Computed values

Formula  Symmetry  Functional  Result  experimental value
orthorhombic Ba2YGaTe5  No. 36  r2SCAN0  calculated minimum vertical gap between the valence and conduction bands 1.98 eV  band gap = 1.08 eV (powder, diffuse reflectance)
A-type Pr2O3  No. 164  MACE-MPA-0 (a learned potential that was trained on PBE), at its own relaxed structure and not DFT's  volume per atom 16.1 Å3/atom  Pr2O3 (P321): volume = 15.40 Å³/atom (diffraction)
B1 RbBr  -  revPBE  shear modulus (isotropic average) 5.37 GPa; E_iso 13.5 GPa; ν (polycrystalline) 0.255; C11 19.3 GPa; C12 4.1 GPa; C13 4.1 GPa  shear modulus = 6.5 GPa (298 K, Hill average of single-crystal elastic constants, ultrasonic), Young's modulus = 16.71 GPa (NaCl structure, polycrystal, 298 K, Voigt-Reuss-Hill average of single-crystal constants, from single-crystal elastic constants), Poisson's ratio = 0.296 (298 K, adiabatic, Hill average of single-crystal elastic constants, ultrasonic), C11 = 31.52 GPa (cubic, single crystal, 300 K), C12 = 5 GPa (cubic, single crystal, 300 K)
orthorhombic PtGe  -  B3LYP  volume per atom 17.3 Å3/atom  volume = 16.08 Å³/atom (diffraction)
CdI2-type TiCl2  P-3m1  SCAN  volume per atom 22.9 Å3/atom  -
tetragonal RuIn3  No. 136  DFT (PBE)  compressional wave velocity v_p 4.29 km s⁻¹; transverse acoustic velocity 2.45 km s⁻¹; Debye characteristic temperature 283 K  Debye temperature = 258 K (single crystal, calorimetric, specific heat)
CuInTe2  I-42d  DFT (PBEsol)  shear modulus (isotropic average) 20.9 GPa; E_iso 55.1 GPa; ν (polycrystalline) 0.319; C11 68.3 GPa; C12 42.8 GPa; C13 42.0 GPa  Young's modulus = 64 GPa (chalcopyrite, ultrasound), Poisson's ratio = 0.313
HgIn2Te4  I-42m  vdW-DF3-opt2  lattice parameter along the a axis 6.232 Å; lattice parameter c 12.643 Å  a = 6.186, c = 12.37 Å (defect stannite)
orthorhombic RbTiO(PO4)  No. 33  r2SCANh  volume per atom 13.8 Å3/atom  volume = 13.91 Å³/atom (293 K, diffraction)
cubic Bi12GeO20  No. 197  DFT (PBE)  C33 103 GPa; C44 21.3 GPa; C66 21.3 GPa  C44 = 25.52 GPa (single crystal)
orthorhombic Tl2Cu2SnS4  No. 72  B3LYP  calculated band gap 2.00 eV  band gap = 1.4 eV (powder)
Heusler Ni2TiGa  No. 225  HSE06 hybrid DFT  volume per atom 12.4 Å3/atom  volume = 12.71 Å³/atom (diffraction)